- Hf6Mn3Ni2Ir (Immm): PBEsol volume per atom 15.6 Å3/atom
- rhombohedral Au3TaSSe3 (R3m): r2SCAN volume per atom 27.5 Å3/atom
- monoclinic Co2NiSi3P6 (C2), (010) biaxial strain, ε = +2.4%: OFR2 volume per atom 16.7 Å3/atom
- orthorhombic InGaO3 (Cmc21): r²SCAN+D3(BJ) volume per atom 12.3 Å3/atom [observed: InGaO3 (P63/mmc): volume = 11.42 Å³/atom (diffraction)]
- HfSnSe4 (C2/m): r²SCAN+rVV10 volume per atom 26.0 Å3/atom
- hexagonal cadmium diphosphide (P63/mmc): BEEF-vdW volume per atom 23.3 Å3/atom [observed: CdP2 (Pna21): volume = 23.07 Å³/atom (diffraction)]
- cubic BNbO4 (F-43m): BLYP volume per atom 18.9 Å3/atom [observed: BNbO4 (I41/amd): volume = 8.81 Å³/atom (diffraction)]
- tetragonal Al4PAsSb2 (P-4m2): HSE06 volume per atom 25.3 Å3/atom
- triclinic RbLi2InBrCl5 (P1): r2SCAN volume per atom 28.7 Å3/atom
- orthorhombic InAl2NP2 (Imm2), under 8 GPa: PET-OMat-S (machine-learned potential) volume per atom 17.3 Å3/atom
- MgCu2SiSe4 (Pmn21), -1.2% uniaxial strain along [010]: PBEsol volume per atom 21.5 Å3/atom [observed: unstrained MgCu2SiSe4 (Pmn21): volume = 21.98 Å³/atom (293 K, diffraction)]
- orthorhombic TiNbCN (Pmm2): TM volume per atom 10.7 Å3/atom
- trigonal MgZn7S4Se4 (P3m1): r2SCAN volume per atom 21.5 Å3/atom
- rhombohedral Al4GaPAs4 (R3m): PET-MAD-S 1.6 (machine-learned potential) volume per atom 22.4 Å3/atom
- ZrV2TaN4 (P2/m): PBEsol volume per atom 9.8 Å3/atom
- half-Heusler TiCoSb (F-43m), +1.6% biaxial strain in the (001) plane: r2SCAN volume per atom 17.1 Å3/atom
- trigonal ordered AlP0.5Sb0.5 (P3m1), uniaxial strain ε = -1.5% along [11-20]: PBEsol volume per atom 24.4 Å3/atom
- monoclinic lanthanum diselenide (C2/m): HSE12 volume per atom 29.6 Å3/atom
- orthorhombic Ca2VO3 (Immm), uniaxial strain ε = -1.6% along [010]: r²SCAN+D3(BJ) volume per atom 11.9 Å3/atom
- B3 beryllium telluride: PBEsol volume per atom 22.1 Å3/atom
- NaCaYF6 (P3): HSE06 volume per atom 12.3 Å3/atom
- orthorhombic Au3Cu5 (Cmmm), (001) biaxial strain, ε = +2.4%: EAM (force field) volume per atom 13.7 Å3/atom
- NaHSe (R3m): MACE-MPA-0 (machine-learned potential) volume per atom 20.2 Å3/atom
- orthorhombic tridymite (silica) (C2221), (001) biaxial strain, ε = -1%: r2SCAN volume per atom 14.6 Å3/atom [observed: unstrained SiO2 (C2221): volume = 15.08 Å³/atom (diffraction)]
- orthorhombic HfAgZn2 (Immm): HSE06 volume per atom 16.7 Å3/atom
- ScTiP (P4/nmm): HSEsol volume per atom 16.1 Å3/atom
- rhombohedral Y2SbTe (R3m): PET-MAD-S 1.6 (machine-learned potential) volume per atom 30.1 Å3/atom
- VAl5 (P6322): LDA volume per atom 14.6 Å3/atom
- 1T-niobium diselenide (P-3m1), under 2 GPa: BEEF-vdW volume per atom 21.8 Å3/atom [observed: NbSe2 (P-6m2) at ambient pressure: volume = 22.24 Å³/atom (diffraction)]
- cubic NiCuAl2 (Fm-3m): HSE12s volume per atom 12.4 Å3/atom
- rhombohedral Pb7Se5Te2 (R-3m): r²SCAN0+SOC volume per atom 30.4 Å3/atom
- cubic ZrNbMoIr (F-43m): LDA volume per atom 16.3 Å3/atom